Simulation summary

According to r²SCAN+rVV10, the (210) surface plane of cubic CoAsTe [P2₁3, No. 198] (no spin) has a surface formation energy of 1.30 J/m^2.

At the isotropic Eliashberg theory in r²SCAN level, pyrite-type copper disulfide (spin-orbit: if heavy) shows a Tc from the isotropic Eliashberg equations using r2SCAN with any SOC correction applied of 1.5 K.

According to optB86b-vdW, hexagonal barium diselenide (BaSe₂) [P6₃/mmc, No. 194] has a density ρ of 4.19 g cm⁻³ and a formation energy with respect to competing phases of 221 meV per atom. Measurements on BaSe2 (ThC2 type, C2/c) find a density of 4.94 g/cm³ (X-ray diffraction).

At the r2SCAN meta-GGA level, Pd3As2Se [P63/mmc] shows a V/N of 17.8 Å³ per atom.

According to r²SCAN+rVV10, orthorhombic Ge₃TeSe₂ [Pnma, No. 62] has a shear modulus of 17 GPa and a Young modulus of 41 GPa.

At the r²SCAN+rVV10 level, rhombohedral Sn₆Ge₇Te₁₀S₃ [R3, No. 146] (temperature: 300) shows a lattice thermal conductivity along the c axis at 300 K (BTE, r2SCAN) of 0.75 W m⁻¹ K⁻¹.

At the Boltzmann equation in PET-MAD, on a structure that the potential relaxed and DFT didn't, with Ti's mass set to 121.8 level, orthorhombic MgTiSb₂O₈ [Cmm2, No. 35] (temperature: 300, grain: 20, mass of: Ti, mass: 121.8) shows a wave-like tunneling fraction of κL at 300 K from the Boltzmann transport equation with a machine learning potential and one element's atomic mass altered of 1.59 %, a 4ph share of the total scattering rate of heat-carrying phonons at 300 K (phonon BTE with an ML potential, mass substitution on one element) of 3.5 %, a phonon MFP at 50% κL accumulation at 300 K from the MLIP-based BTE with the atomic mass of one element modified of 64.2 nm, a lattice thermal conductivity along the a axis at 300 K from the Boltzmann transport equation using a machine learning interatomic potential, with the mass of one element altered of 13.71 W m⁻¹ K⁻¹, a b-axis lattice thermal conductivity κ_lat at 300 K with mass substitution on one element (machine-learned interatomic potential, phonon BTE) of 18.74 W m⁻¹ K⁻¹ and a κ_lat,c (300 K, BTE, ML potential, mass substitution on one element) of 19.86 W m⁻¹ K⁻¹.

According to r2SCAN meta-GGA, Y2SiO5 [Pnma] has a V/N of 12.4 Å³ per atom. Experimentally, Y2SiO5 (C2/c) has a volume of 13.83 Å³/atom (diffraction).

According to Boltzmann equation in r²SCAN+U, CrB4O6N [P63mc] (temperature: 300, grain: 20) (remark: without scattering by spins) has an average lattice thermal conductivity at 300 K from the Boltzmann transport equation with r2SCAN+U of 71.88 W m⁻¹ K⁻¹, a lattice thermal conductivity along the least conductive direction at 300 K (BTE, r2SCAN+U) of 66.50 W m⁻¹ K⁻¹, a κ_lat anisotropy ratio (max/min) at 300 K from BTE calculations using r2SCAN with a Hubbard U correction of 1.24 and an average lattice thermal conductivity at 300 K for a grain size of 20 nm (r2SCAN+U) of 10.7 W m⁻¹ K⁻¹.

At the r²SCAN+rVV10 level, the (0001) surface of PdPt2Te3 [P63/mmc] shows a surface formation energy of 0.39 J/m^2.

According to r2SCAN meta-GGA, the (010) surface plane of orthorhombic LiGa₂ [Imma, No. 74] has a surface formation energy of 0.56 J/m^2.

According to r²SCAN+rVV10, trigonal KAu₃SnSi₂Te₆ [P312, No. 149] has an E_f of -0.25 eV/atom.

According to r²SCAN+rVV10, half-Heusler ZrNiGe has an E_f of -0.86 eV/atom.

At the r2SCAN meta-GGA level, the (010) surface plane of triclinic TaFe₂Ru₉Ga₂Al₄ [P1̄, No. 2] shows a surface formation energy of 2.68 J/m^2.

At the r2SCAN meta-GGA level, cubic TlBi [Pm3̄m, No. 221] shows an E_f of 0.12 eV/atom.

According to DFT (PBEsol), hexagonal Re₆OsPt [P6̄m2, No. 187] has an E_f of -0.14 eV/atom.

At the HSE06 hybrid DFT level, rhombohedral K₄Zn₇Sn₆Sb₁₀ [R3m, No. 160] shows a calculated direct gap Eg^dir of 0.55 eV, a calculated Eg (with SOC) of 0.53 eV, a density ρ of 5.17 g cm⁻³ and a formation energy with respect to competing phases of 63 meV per atom.

According to HSE06 hybrid DFT, gamma-Ca2SiO4 [Pnma] has a calculated electronic band gap of 5.93 eV.

At the r²SCAN+rVV10 level, orthorhombic InAl₂Sb₃ [Cmc2₁, No. 36] shows a calculated electronic band gap of 1.10 eV.

According to PBE0, trigonal AlSi₃C₃N [P3m1, No. 156] has a net magnetic moment μ of 0.00 μB per atom.

At the HSE06 hybrid DFT level, TlNbSe3 [Cmc21] shows a calculated direct gap Eg^dir of 0.53 eV.

According to HSE06 hybrid DFT, orthorhombic GeSiB₇As₇ [Pmm2, No. 25] has a calculated direct gap Eg^dir of 0.83 eV, a density ρ of 5.03 g cm⁻³ and a formation energy with respect to competing phases of 121 meV per atom.

According to r²SCAN+rVV10, monoclinic In₄SeS₃ [Pm, No. 6] has a shear modulus of 21 GPa and a Young modulus of 53 GPa.

According to linear response in r²SCAN, tetragonal ScZr₄N₄ [I4/m, No. 87] has a λe-ph of 0.73.

At the r2SCAN meta-GGA level, monoclinic BeCdZn₂P₄ [P2₁, No. 4] shows a V/N of 17.1 Å³ per atom.

At the r2SCAN meta-GGA level, the (210) surface plane of NaCl-type manganese mononitride shows a work function of 3.91 eV.

At the DD-r²SCANH with spin-orbit coupling level, Cu2AuTaTe4 [Pma2] shows a calculated electronic band gap of 1.48 eV.

At the PBEsol, from the optical spectrum level, hexagonal PrAu₃In₂ [P6₃/mmc, No. 194] (wavelength: 633, thickness: 10) shows a plasma frequency of the conduction electrons of 4.04 eV.

At the HSEsol level, Al6As4O15 [P-1] shows a V/N of 12.7 Å³ per atom.

According to r²SCAN+rVV10, hexagonal KNaRuOsO₆ [P6₃mc, No. 186] has a V/N of 12.9 Å³ per atom.

According to r2SCAN meta-GGA, La2TiNbO3N3 [Pm] has an E_f of -2.56 eV/atom.

According to HSE06+D3, orthorhombic selenium dichloride (SeCl₂) [P2₁2₁2₁, No. 19] has a Raman scattering efficiency of the strongest peak above 50 cm⁻¹ (HSE06) of 1927.8 10⁻⁹ per cm and steradian, a total Raman dS/dΩ (HSE06, non-LO modes with ω > 50 cm⁻¹) of 10955.7 10⁻⁹ per cm and steradian, an integrated intensity of the strongest Raman mode normalized to the total spectral area, calculated with HSE06 of 18 % and a maximum phonon frequency ω_max at Γ (HSE06, no NAC) of 407 cm⁻¹.